Simulation summary

Compound; Symmetry; Case; Theory; Remark; Result; experiment
Pt2S2SeTe; C2/m, no. 12; +0.5% uniaxial deformation along [010]; r2SCAN+D3(BJ); -; atomic volume 21.7 Å³ per atom; -
Al3PAs2; P3m1, no. 156; (0001) in-plane biaxial strain of +1%; PBE0; -; theoretical energy band gap 2.85 eV; -
Fe3Co; Pm-3m; on the lattice of Fe3Pt; DFT-LDA; -; "DOS within ~0.2 eV of EF 1.411 states/eV per atom; mean Fermi speed 2.395 10⁵ m/s; spin polarization around the Fermi energy -66.20 %; max. atomic spin moment ms 2.602 μ_B"; -
CdZnAsCl; R3m, no. 160; -; PET-OMAD-S (machine-learned potential); -; lowest q = 0 optical phonon frequency ν_opt (minus sign if imaginary) 27.83 1/cm; -
NiO; -; freestanding sheet, in-plane uniaxial ε = +1.6%, ⊥ shortest lattice translation; CHGNet 0.3.0 (machine-learned potential); -; "ΔE vs. the undeformed cell 1.204 meV atom⁻¹; in-plane uniaxial stress (+ tensile, − compressive) 0.626 N/m"; -
YAl3N4; Cmmm, no. 65; (001) in-plane biaxial strain of +3%; DFT (PBE); doubtful; lowest q = 0 optical phonon frequency ν_opt (minus sign if imaginary) -67.91 1/cm; -
TiTa2NbN4; R3m, no. 160; -; DFT (PBE); -; DOS within ~0.2 eV of EF 0.442 states/eV per atom; -
w-BN; -; +1% uniaxial deformation along [0001]; SevenNet-l3i5 (machine-learned potential); -; atomic volume 6.0 Å³ per atom; unstrained BN (F-43m): volume 5.91 Å³/atom (diffraction)
MgCd2CoO4; Cm, no. 8; -; DFT (PBEsol); -; formation energy from the elements -1.27 eV atom⁻¹; -
Sn2GeSiO8; Pmmm, no. 47; -; r2SCAN meta-GGA; -; atomic volume 10.4 Å³ per atom; -
Cd2InSbO2; I4/mmm, no. 139; -; MACE-MPA-0 (machine-learned potential); -; formation energy from the elements -0.65 eV atom⁻¹; -
TiGe2O6; C2, no. 5; under uniaxial strain of +3% in the [001] direction, other dimensions fixed; PET-MAD-S 1.6 (machine-learned potential); -; "ΔE vs. the undeformed cell 2.532 meV atom⁻¹; uniaxial stress σ (positive in tension) 1.722 GPa"; -
InI; -; freestanding sheet; HSEsol; -; EA 2.57 eV; -
Ga4TeSe2S; P3m1, no. 156; P3m1 configuration, 12% heteroatomic pairs; DFT-LDA; doubtful: it includes the strain energy of another functional's geometry; energy difference ΔE with respect to the P3m1 arrangement having 25% dissimilar-atom pairs 0.317 meV atom⁻¹; -
rock-salt TiN; -; under biaxial strain of +1.5% in the (110) plane, other dimensions fixed; DFT (PBEsol); -; "DOS within ~0.2 eV of EF 0.438 states/eV per atom; mean Fermi speed 6.850 10⁵ m/s"; -
FeCoPtNi; Pmmm, no. 47; (001) in-plane biaxial strain of +2%; DFT (PBE); -; "largest Co–ligand distance in the first coordination shell 2.635 angstrom; (001) out-of-plane strain -1.937 %"; -